At the r2SCAN+SOC level, UNaO4 (R-3m, no. 166) ((0001) plane strained biaxially by +3.6%) shows an average volume per atom of 13.7 Å³ per atom. In the lab, unstrained UNaO4 (R-3m) shows a volume of 13.28 Å³/atom (diffraction).

According to r2SCAN, BiSbSe3 (P-1, no. 2) has an average volume per atom of 31.1 Å³ per atom.

At the PBEsol level, Sc5PBi4 (Immm, no. 71) shows an average volume per atom of 24.5 Å³ per atom.

At the PBEsol level, Sn2InCuO6 (R3, no. 146) shows an average volume per atom of 12.3 Å³ per atom.

At the MEAM (force field) level, Ni7Co2Mn3 (Pmmm, no. 47) (uniaxial strain ∥ [100]: -0.75%) shows an average volume per atom of 11.3 Å³ per atom.

According to MACE-MPA-0 (machine-learned potential), In6Al3GaP10 (Pm) (-1.5% biaxial strain in the (100) plane) has an average volume per atom of 23.8 Å³ per atom.

According to PBEsol, ordered Cd0.375Zn0.625Te (R3m, no. 160) (under 3 GPa) has an average volume per atom of 28.6 Å³ per atom.

According to r2SCAN+D3(BJ), AgHS (Aem2, no. 39) has an average volume per atom of 18.1 Å³ per atom.

According to HSE06, Zn4Li10O9 (P4_2/nmc, no. 137) ((001) plane strained biaxially by +1.5%) has an average volume per atom of 9.6 Å³ per atom.

According to r2SCAN+D3(BJ), C4Cl3CoO4Si (R3, no. 146) (uniaxial strain ∥ [11-20]: -0.75%) has an average volume per atom of 18.8 Å³ per atom.

At the r2SCAN+rVV10 level, FeV3TiZr (R3m, no. 160) shows an average volume per atom of 14.8 Å³ per atom.

According to HSE06, Bi4CuAu4 (I-42m, no. 121) has an average volume per atom of 24.1 Å³ per atom.

According to LDA, Al4CoIr5 (P4/mmm, no. 123) has an average volume per atom of 13.0 Å³ per atom.

According to PBEsol, CrS (P63/mmc) (+2.4% biaxial strain in the (0001) plane) has an average volume per atom of 13.7 Å³ per atom. Experimentally, unstrained CrS (P63/mmc) has a volume of 14.81 Å³/atom (diffraction).

According to r2SCAN, SnGeSi8 (Imm2) (-1% uniaxial strain along [001]) has an average volume per atom of 21.5 Å³ per atom.

At the EAM (force field) level, Al3Co2Fe7 (C2/m, no. 12) shows an average volume per atom of 12.4 Å³ per atom.

At the PET-OMAD-S+D3(BJ) (machine-learned potential) level, CSe2 (Pbcn, no. 60) shows an average volume per atom of 24.7 Å³ per atom.

At the rev-vdW-DF2 level, SO3 (P2_1/c, no. 14) shows an average volume per atom of 13.1 Å³ per atom. Measurements on it find a volume of 13.78 Å³/atom (diffraction).

According to PBEsol, Fe3RuTi4 (I4/mmm, no. 139) ((001) plane strained biaxially by -1.5%) has an average volume per atom of 12.6 Å³ per atom.

At the PBEsol level, AlAuAg2Sc4 (R-3m, no. 166) shows an average volume per atom of 19.2 Å³ per atom.

At the vdW-DF2 level, Ga2SbNAs2 (P3m1, no. 156) shows an average volume per atom of 23.1 Å³ per atom.

At the EAM (force field) level, Fe4TiMg (F-43m, no. 216) (uniaxial strain ∥ [111]: +0.5%) shows an average volume per atom of 14.1 Å³ per atom.

According to PBEsol, beta-FeSi2 ((010) plane strained biaxially by -1%) has an average volume per atom of 12.0 Å³ per atom. Experimentally, unstrained FeSi2 (Cmce) has a volume of 12.54 Å³/atom (diffraction).

According to r2SCAN+D3(BJ), C10H4F2O2S (Pnma, no. 62) (under 3 GPa) has an average volume per atom of 9.7 Å³ per atom. When C10H4F2O2S (Pnma) at ambient pressure is measured, the volume is 11.22 Å³/atom (120 K, diffraction).